Calculated properties

At the r2SCAN+SOC level, TaNb6WC4 (space group P3m1) (under 8 GPa pressure) shows a D(E) averaged from about 0.4 eV below to about 0.4 eV above E_F of 0.373 states/eV per atom.
At the PBEsol level, La3O8 (space group P-62m) shows a D(E) averaged from about 0.4 eV below to about 0.4 eV above E_F of 1.397 states/eV per atom, a second-order elastic constant C11 of 95.68 GPa, a second-order elastic constant C12 of 95.19 GPa, a second-order elastic constant C13 of 9.44 GPa, a second-order elastic constant C33 of 208.6 GPa and a second-order elastic constant C44 of 1.21 GPa.
According to PBEsol, TaWMoN3 (space group R3) (+1.5% uniaxial strain along [0001]) has a D(E) averaged from about 0.4 eV below to about 0.4 eV above E_F of 0.422 states/eV per atom, an E_strained − E_unstrained of 4.696 meV atom⁻¹ and an applied uniaxial stress (σ > 0 for tension) of 10.25 GPa.
At the PBEsol level, LaCuSb (space group P63/mmc) shows a D(E) averaged from about 0.4 eV below to about 0.4 eV above E_F of 0.244 states/eV per atom, a modulus of rigidity (Hill average) of 47.86 GPa, a Young's modulus E in the Hill approximation of 119.0 GPa, a second-order elastic constant C11 of 146.3 GPa, a second-order elastic constant C12 of 45.75 GPa and a second-order elastic constant C13 of 54.58 GPa.
According to HSE06, Tl3Ga5C6 (space group Pm) has a D(E) averaged from about 0.4 eV below to about 0.4 eV above E_F of 0.107 states/eV per atom.
At the LDA level, Sn2Ta2SSe7 (space group P3m1) ((0001) in-plane biaxial strain of +1.6%, no out-of-plane cell relaxation) shows a D(E) averaged from about 0.4 eV below to about 0.4 eV above E_F of 0.372 states/eV per atom.
According to PBEsol, CZGeS (Cu2ZnGeS4) (space group Ama2) (ε_biax = +0.75% in the (100) plane) has a D(E) averaged from about 0.4 eV below to about 0.4 eV above E_F of 0.310 states/eV per atom, an E_strained − E_unstrained of 0.513 meV atom⁻¹ and a mean in-plane normal stress in the tension-positive convention of 0.634 GPa.
At the WC level, Mo2CrRuN4 (space group P3m1) (P3m1 ordering, 4% unlike pairs) shows a D(E) averaged from about 0.4 eV below to about 0.4 eV above E_F of 0.607 states/eV per atom.
According to vdW-DF2, InV4NiSe8 (space group F-43m) (remark: doubtful) has a D(E) averaged from about 0.4 eV below to about 0.4 eV above E_F of 0.650 states/eV per atom, a spin polarization near E_F of 87.53 % and a largest local magnetic moment (spin contribution) of 1.892 μ_B.
According to r2SCAN+SOC, Ta8Ru3Cd (space group P4/mmm) has a D(E) averaged from about 0.4 eV below to about 0.4 eV above E_F of 0.780 states/eV per atom.
According to MVS, TaW3Se8 (space group P-6m2) (+1% uniaxial strain parallel to [11-20]) has a D(E) averaged from about 0.4 eV below to about 0.4 eV above E_F of 0.187 states/eV per atom.
At the PBEsol level, MnRh2Al4 (space group P4/mmm) (using the MnRh2Cd4 cell parameters) shows a D(E) averaged from about 0.4 eV below to about 0.4 eV above E_F of 0.544 states/eV per atom, a modulus of rigidity (Hill average) of 33.37 GPa, a Young's modulus E in the Hill approximation of 79.98 GPa, a second-order elastic constant C11 of 103.8 GPa, a second-order elastic constant C12 of -3.98 GPa and a second-order elastic constant C13 of 32.55 GPa.
According to r²SCAN, Ti3Cr3CN5 (space group P3m1) has a D(E) averaged from about 0.4 eV below to about 0.4 eV above E_F of 0.362 states/eV per atom, a spin polarization near E_F of 36.12 % and a largest local magnetic moment (spin contribution) of 2.876 μ_B.
According to r²SCAN, dicobalt boride (Co2B) (space group Pnma) has a D(E) averaged from about 0.4 eV below to about 0.4 eV above E_F of 0.814 states/eV per atom, a spin polarization near E_F of -47.56 %, a largest local magnetic moment (spin contribution) of 1.398 μ_B and an E − E(I4/mcm) of 94.28 meV atom⁻¹. When Co2B (tetragonal I4/mcm) is measured, the ordered moment is 0.76 μB (for Co, magnetization).
At the r²SCAN level, VAl2Fe (space group Cmme) shows a D(E) averaged from about 0.4 eV below to about 0.4 eV above E_F of 0.870 states/eV per atom.
According to GAM, Pd2Cu13 (space group P-1) (-1.5% biaxial strain in the (001) plane) has a D(E) averaged from about 0.4 eV below to about 0.4 eV above E_F of 0.308 states/eV per atom.
At the r²SCAN level, Sc4Ni6SiGe (space group P-3m1) (+1.6% [11-20] uniaxial strain, lateral dimensions fixed) shows a D(E) averaged from about 0.4 eV below to about 0.4 eV above E_F of 0.577 states/eV per atom, an E_strained − E_unstrained of 2.909 meV atom⁻¹ and an applied uniaxial stress (σ > 0 for tension) of 4.163 GPa.
According to TPSS, Ru6Al4SiGe (space group C2/m) has a D(E) averaged from about 0.4 eV below to about 0.4 eV above E_F of 0.571 states/eV per atom.
According to r2SCAN+rVV10, PdPtCu4Zn6 (space group I4/mmm) has a D(E) averaged from about 0.4 eV below to about 0.4 eV above E_F of 0.287 states/eV per atom.
According to r²SCAN, La9Ni2Sn3 (space group P-3m1) has a D(E) averaged from about 0.4 eV below to about 0.4 eV above E_F of 0.988 states/eV per atom.
According to r²SCAN, Fe8GaGe2 (space group Immm) has a D(E) averaged from about 0.4 eV below to about 0.4 eV above E_F of 0.500 states/eV per atom, a spin polarization near E_F of -22.95 % and a largest local magnetic moment (spin contribution) of 2.661 μ_B.
At the HSE06 level, FePtNi14 (space group Amm2) (ε_biax = -1.5% in the (100) plane) shows a D(E) averaged from about 0.4 eV below to about 0.4 eV above E_F of 0.271 states/eV per atom, a spin polarization near E_F of -18.59 % and a largest local magnetic moment (spin contribution) of 3.324 μ_B.
According to TM, Ba3ScTi2O9 (space group P-3m1) has a D(E) averaged from about 0.4 eV below to about 0.4 eV above E_F of 0.557 states/eV per atom.
At the OFR2 level, CaVSe3 (space group Pnma) shows a D(E) averaged from about 0.4 eV below to about 0.4 eV above E_F of 0.531 states/eV per atom, a spin polarization near E_F of 81.50 % and a largest local magnetic moment (spin contribution) of 1.453 μ_B.